Within GGA-PBEsol, Fe2OF3 (Cmcm) (remark: not the ground state) is found to have a largest spin moment on one atom of 3.839 μB.

Within PBE+U, Mn5MgO8 (C2) is found to have a largest spin moment on one atom of 4.550 μB.

GdB3C3 (R3m) was studied in GGA-PBEsol, where its largest spin moment on one atom equals 6.734 μB.

Cr2BiYO6 (R3) was studied in GGA-PBE, where its largest spin moment on one atom equals 2.712 μB.

Within LAK, MnTiO4 (Cmmm) is found to have a largest spin moment on one atom of 2.779 μB.

CsNiSi3O8 (C2) was studied in r²SCAN, where its largest spin moment on one atom equals 2.020 μB.

Ni2Cs2As2O7 (Imm2) was studied in r²SCAN, where its largest spin moment on one atom equals 1.860 μB.

Ni2Cs2Cl3I3 (Cm) was studied in HSE, where its largest spin moment on one atom equals 1.599 μB.

Mn4SrO8 (R-3m) was studied in PBE+U, where its largest spin moment on one atom equals 4.470 μB.

rhombohedral FeBiO3 (R3c) (at 4 GPa) was studied in PBEsol+U, where its largest spin moment on one atom equals 4.266 μB. In experiments on FeBiO3 (rhombohedrally distorted perovskite, R3c) at ambient pressure, the ordered moment is 4.11 μB (single crystal, for Fe).

MnIn3V2O9 (Ama2) was studied in PBE+U, where its largest spin moment on one atom equals 4.540 μB.

Within GGA-PBE, Mn3Mo3C (Fd-3m) is found to have a largest spin moment on one atom of 0.730 μB.

SnMn2S4 (Cmmm) (+2.4% biaxial strain in the (001) plane, other dimensions held) was studied in WC, where its largest spin moment on one atom equals 4.329 μB.

MnMgSe2 (I41/amd) was studied in GGA-PBEsol, where its largest spin moment on one atom equals 4.381 μB.

Cu2V3BiO8 (P-1) was studied in r²SCAN, where its largest spin moment on one atom equals 1.690 μB.

Sr2NiWO6 (I4/m) was studied in GGA-PBEsol (remark: not the ground state), where its largest spin moment on one atom equals 1.605 μB. As measured, it has an ordered moment of 1.9 μB (for Ni, give or take 0.2, at 1.5 K, by neutron diffraction, on a powder).

Cr5Sr3Ba2O15 (P4mm) was studied in PBE+U, where its largest spin moment on one atom equals 2.360 μB.

Au2FeVF7 (Imma) was studied in PBE+U, where its largest spin moment on one atom equals 3.800 μB.

A 2D sheet of H2FeO2 (+1% biaxial strain in its plane) was studied in LDA, where its largest spin moment on one atom equals 3.586 μB.

Within PBE+U, Mn2O3 (Ia-3) (+1.5% uniaxial strain along [001], other dimensions held) is found to have a largest spin moment on one atom of 4.014 μB. Measurements on unstrained Mn2O3 (Pbca) find an ordered moment of 3.5 μB (for Mn, 2 K, neutron powder diffraction).

Within r²SCAN, Ba3SrNi4F16 (Cm) is found to have a largest spin moment on one atom of 1.760 μB.

EuCu2Sb2 (P4/nmm) was studied in PBE+U, where its largest spin moment on one atom equals 6.730 μB. In experiments on it, the ordered moment is 7.08 μB (for Eu, 0.4 K, neutron powder diffraction).

NbFePb2O6 (Pmm2) (spins alternating (001) planes) was studied in HSEsol, where its largest spin moment on one atom equals 4.181 μB. In the lab, PbFe0.5Nb0.5O3 (alloy, rhombohedral perovskite, R3) shows an ordered moment of 2.55 μB (polycrystal, for Fe, 4.2 K, neutron diffraction).

Within PBE+D2, rutile-type FeF2 (+2% biaxial strain in the (001) plane, other dimensions held) is found to have a largest spin moment on one atom of 3.347 μB. As measured, unstrained FeF2 (rutile, P42/mnm) has an ordered moment of 3.93 μB (single crystal, for Fe, high-energy nonresonant magnetic x-ray diffraction).

Within PBE+U, MnCuCsF5 (Imma) is found to have a largest spin moment on one atom of 4.590 μB.

FeK3F6 (Fm-3m) was studied in PBE+rVV10L, where its largest spin moment on one atom equals 4.161 μB.

Within rVV10, rhombohedral CrCl3 is found to have a largest spin moment on one atom of 2.637 μB. When it is measured, the ordered moment is 2.86 μB (for Cr, at 5.5 K, by neutron diffraction, on a single crystal).

MnBr2 (C2/m) (+1.6% biaxial strain in the (001) plane, other dimensions held) was studied in HSEsol, where its largest spin moment on one atom equals 4.556 μB. Experimentally, unstrained MnBr2 (trigonal, P-3m1) has an ordered moment of 5 μB (for Mn, 1.35 K).

Within rev-vdW-DF2, Ni2P2S3Se3 (R3) is found to have a largest spin moment on one atom of 0.966 μB.

Within PBE+U, GdSr2As6 (P21/c) is found to have a largest spin moment on one atom of 6.990 μB.

Within PW91, perovskite TiEuO3 (Pm-3m) is found to have a largest spin moment on one atom of 6.616 μB.

CrCoNaF6 (P42nm) was studied in PBE+U, where its largest spin moment on one atom equals 2.940 μB.